## LaRhSn (P-62m, No. 189)
MACE-MPA-0 (machine-learned potential) results
ΔEf: -0.92 eV per atom

## CsRbAgBiBr6 (P4mm, No. 99)
DFT-PBEsol results
ΔEf: -1.18 eV per atom

## Hf3N2O3 (Cmcm)
DFT (LDA) results
remark: doubtful: it includes the strain energy of another functional's geometry
ΔEf: -3.13 eV per atom

## Ti2SnGeO8 (Immm, No. 71)
DFT-PBEsol results
ΔEf: -2.44 eV per atom

## TaNbO5 (P-1, No. 2)
DFT-PBEsol results
ΔEf: -2.79 eV per atom

## La2TeSO2 (Aem2)
SCAN results
remark: doubtful: it includes the strain energy of another functional's geometry
ΔEf: -2.83 eV per atom

## NbNi3 (Pmmn, No. 59)
DFT-PBEsol results
ΔEf: -0.34 eV per atom
expt.: formation enthalpy = -127.2 kJ/mol (powder, calorimetry)

## ordered GeSe0.25S0.75 (Pm, No. 6)
PET-OMAD-S (machine-learned potential) results
remark: doubtful: it includes the strain energy of another functional's geometry
ΔEf: -0.28 eV per atom

## SnCdTe2 (R-3m)
SevenNet-0 (machine-learned potential) results
ΔEf: -0.33 eV per atom

## rhombohedral tungsten disulphide
DFT (LDA) results
remark: doubtful: it includes the strain energy of another functional's geometry
ΔEf: -1.02 eV per atom
expt.: WS2 (C7, P63/mmc): formation enthalpy = -259.4 kJ/mol (298.15 K)

## ZrMo2S6 (Cm, No. 8), isolated sheet, 1L
PBE+D3(BJ) results
ΔEf: -0.97 eV per atom

## Ba3SrAl2Nb2O12 (I4mm, No. 107)
DFT-PBEsol results
ΔEf: -3.01 eV per atom

## BiSb3Se2Te4 (Pm, No. 6)
SevenNet-l3i5+D3(BJ) (machine-learned potential) results
ΔEf: -0.21 eV per atom

## CaSr3 (Pm-3m)
PW91 results
ΔEf: 0.01 eV per atom

## tetragonal scheelite bismuth orthovanadate
rSCAN results
remark: doubtful: it includes the strain energy of another functional's geometry
ΔEf: -2.17 eV per atom

## GdAgS2 (R3m, No. 160)
MACE-MPA-0 (machine-learned potential) results
ΔEf: -1.11 eV per atom

## thortveitite-type indium digermanate
BLYP results
remark: doubtful: it includes the strain energy of another functional's geometry
ΔEf: -1.61 eV per atom

## LaRe2SiC (Cmcm)
DFT-PBE results
ΔEf: -0.43 eV per atom

## Pb6SnGeI16, sheet
MACE-MPA-0 (machine-learned potential) results
ΔEf: -0.77 eV per atom

## ordered Cd0.5Zn0.5Te (R3m, No. 160)
PW91 results
remark: doubtful: it includes the strain energy of another functional's geometry
ΔEf: -0.45 eV per atom

## NaInS2 (R-3m)
MACE-MPA-0 (machine-learned potential) results
ΔEf: -0.88 eV per atom

## NaBiTiSnO6 (R3, No. 146)
MACE-MPA-0 (machine-learned potential) results
ΔEf: -2.12 eV per atom

## ordered Ge1.5Si1.5N4 (Cc, No. 9)
SevenNet-0+D3(BJ) (machine-learned potential) results
ΔEf: -0.71 eV per atom

## RuRh (R-3m)
DFT-PBE results
remark: doubtful: it includes the strain energy of another functional's geometry
ΔEf: 0.07 eV per atom

## magnesium metagermanate (C2/m, No. 12)
DFT-r2SCAN results
remark: doubtful: it includes the strain energy of another functional's geometry
ΔEf: -2.37 eV per atom
expt.: MgGeO3 (phase not stated): formation enthalpy = -2.5046 eV/atom (298 K)

## InGaN2 (R-3m)
WC results
remark: doubtful: it includes the strain energy of another functional's geometry
ΔEf: 0.06 eV per atom

## Hf2SiGeO8 (P-1)
MACE-MPA-0+D3(BJ) (machine-learned potential) results
ΔEf: -2.99 eV per atom

## GaVC2 (P3m1)
SevenNet-l3i5 (machine-learned potential) results
ΔEf: 0.39 eV per atom

## InGaAl4As6 (C222, No. 21)
rev-vdW-DF2 results
ΔEf: -0.43 eV per atom

## Al2Ga4As3I3 (Cm, No. 8)
PBEsol+D3(BJ) results
remark: doubtful: it includes the strain energy of another functional's geometry
ΔEf: -0.20 eV per atom

## HfZrCoNi3Si4 (P2, No. 3)
DFT-r2SCAN results
ΔEf: -0.80 eV per atom

## TaV2Co6Ni3 (R-3m, No. 166)
SevenNet-0 (machine-learned potential) results
ΔEf: -0.21 eV per atom